Calculations on Al3InN4 (space group Pm-3m) with DFT-PBEsol yield a volume of 9.6 Å³ per atom.
Calculations on ZrSnS4 (space group Imma, orthorhombic) with DFT-PBE yield a volume of 24.4 Å³ per atom.
Calculations on Cd3HgZnTe5 (space group Cm, monoclinic) with Stillinger-Weber (force field) yield a volume of 32.7 Å³ per atom.
With DFT-PBEsol, we obtain for Zr3CN2 (space group P6322) a volume of 12.1 Å³ per atom.
With DFT-PBEsol, we obtain for HfTiNbN3 (space group Imm2) a volume of 10.5 Å³ per atom.
Calculations on cinnabar-type CdTe with PET-OMat-S (machine-learned potential) yield a volume of 32.3 Å³ per atom. When CdTe (F-43m) is measured, the volume is 34.01 Å³/atom (diffraction).
Calculations on In2AlP3 (space group P1, triclinic) with GFN1-xTB (tight binding) yield a volume of 24.6 Å³ per atom.
Calculations on CsSrICl2 (space group P4mm, tetragonal) with DFT-PBE yield a volume of 43.6 Å³ per atom.
Calculations on Mg3Zn2CdS3Se3 (space group Cm) with DFT-PBEsol yield a volume of 23.8 Å³ per atom.
With DFT-PBEsol, we obtain for CsScCl3 (space group Pm-3m, cubic) a volume of 26.1 Å³ per atom. In experiments on CsScCl3 (P63/mmc), the volume is 28.28 Å³/atom (diffraction).
With DFT-PBE, we obtain for CuO (space group P4_2/mmc, tetragonal) a volume of 11.2 Å³ per atom. In the lab, CuO (C2/c) shows a volume of 9.85 Å³/atom (diffraction).
Calculations on HfZrO4 (space group Pc) with DFT-PBEsol yield a volume of 11.0 Å³ per atom.